| compound | space group | system | theory | remark | result | experimental value |
|---|---|---|---|---|---|---|
| AgAl5 | C2/m | (100) surface, 14.0 Å film | DFT (PBEsol) | - | DOS near EF (about ±0.2 eV) 0.393 states/eV per atom | - |
| Sc3GaN4 | I4/mmm | (100) surface, 9.0 Å film | DFT (PBE) | - | IP 3.8 eV | - |
| FeGa₃ | P4₂/mnm | - | PET-OMat-S (machine-learned potential) | - | mean atomic volume 16 Å^3/atom | volume 16.07 Å³/atom (diffraction) |
| Sb4S3Te3 | Cm | - | r2SCAN+D4 | doubtful: it includes the strain energy of another functional's geometry | enthalpy of formation -0.2 eV/atom | - |
| La₂ThIr₃Cd₃ | Amm2 | - | DFT (PBEsol) | - | DOS near EF (about ±0.4 eV) 0.590 states/eV per atom; E_mix (ref. ThIrCd and LaIrCd, both P6̄2m) -12.56 meV/atom | - |
| Ga₃N₂P | P3m1 | silicon substituting for gallium (site 3 of 6), 1-in-18 replacement | r2SCAN meta-GGA | - | lattice constant a 3.404 Å; lattice parameter c 16.85 Å; d_avg (doped site to nearest atom) 1.764 Å; atomic volume change ΔΩ/Ω0 0.069 % | - |
| TiPdSi₂ | Pmn2₁ | neutral titanium on the silicon site (next to 4 Pd, 4 Si and 3 Ti), 32-atom supercell, referenced to the pure elements | DFT (PBEsol) | - | defect formation enthalpy ΔHf -0.2 eV | - |
| KAgO₂ | Cmcm | strontium substituting for potassium, doped with 25% strontium | DFT (PBE) | - | total spin magnetic moment of the cell 0.961 μ_B; largest atomic spin magnetic moment 0.185 μ_B | - |
| CaFCl | P6₃/mmc | (112̄0) face, 7.8 Å thick layer | DFT (PBE) | - | average distance from each atom to its closest neighbor 2.432 Å; extent of the slab's atomic coordinates along the surface normal 6.358 Å; shortest interatomic distance 2.139 Å | - |
| Nb₂As₃P | Cm | - | r2SCAN+D3(BJ) | - | enthalpy of formation -0.7 eV/atom | - |
| CdZnS₂ | P3m1 | (112̄0) face, 7.9 Å thick layer | HSE03 | - | electron affinity χ 3.6 eV | - |
| InBP₂ | R3m | (112̄0) face, 3.6 Å thick layer | PET-MAD-S 1.6 (machine-learned potential) | - | E_surf 0.2 J m-2 | - |